Calculated properties

| Compound | Symmetry | Method | Lattice constant a [Å] | Lattice constant b [Å] | Lattice constant c [Å] | Density [g/cm³] | Mean distance to the nearest neighbour [Å] | Shortest distance between two atoms [Å] | measured |
|---|---|---|---|---|---|---|---|---|---|
| CaBi2 | Cmcm | DFT (r2SCAN) | 4.778 | 17.34 | 4.530 | 8.108 | 3.272 | 3.155 | a = 4.697, b = 17.069, c = 4.613 Å (diffraction, on the paper's own axes) |